At the PET-OMAD-S (machine-learned potential) level, cubic BiPb (Fm-3m, no. 225) shows a volume of 32.7 Å^3/atom.
According to DFT-LDA, tetragonal Ba2IrO4 (I4/mmm, no. 139) has a volume of 14.6 Å^3/atom.
At the r2SCAN meta-GGA level, orthorhombic CGeSn2 (Pmn2_1, no. 31) shows a volume of 21.6 Å^3/atom.
At the DFT (PBEsol) level, monoclinic InN2OP (Cm, no. 8) shows a volume of 13.2 Å^3/atom.
At the DFT (PBEsol) level, Zr2AlP (Pmn21) shows a volume of 17.5 Å^3/atom.
At the MACE-MPA-0 (machine-learned potential) level, HfZr2N3 (C2/m) shows a volume of 12.0 Å^3/atom.
At the DFT (PBEsol) level, face-centered cubic actinium shows a volume of 42.3 Å^3/atom.
According to DFT (PBEsol), ZrGe (Pnma) has a volume of 18.3 Å^3/atom.
According to Stillinger-Weber (force field), Cd6Zn4S6TeSe3 (P1) has a volume of 24.4 Å^3/atom.
At the DFT-LDA level, tetragonal HfN2Ti (P4/mmm, no. 123) shows a volume of 10.2 Å^3/atom.
At the SevenNet-l3i5+D3(BJ) (machine-learned potential) level, orthorhombic AlGaIn3N8Y3 (C222, no. 21) shows a volume of 12.6 Å^3/atom.
According to MACE-MPA-0 (machine-learned potential), LaZn3O4 (P-43m) has a volume of 14.9 Å^3/atom.
According to r2SCAN meta-GGA, CdZn2S2Se (P3m1) has a volume of 22.4 Å^3/atom.
At the PET-OMat-S (machine-learned potential) level, tetragonal CoNiSi4 (P4/nmm, no. 129) shows a volume of 13.0 Å^3/atom.
According to DFT-LDA, Ag3NbTeS3 (R3m) has a volume of 25.5 Å^3/atom.
According to DFT (PBEsol), B1 scandium monoselenide has a volume of 19.6 Å^3/atom. In the lab, it shows a volume of 20.09 Å³/atom (diffraction).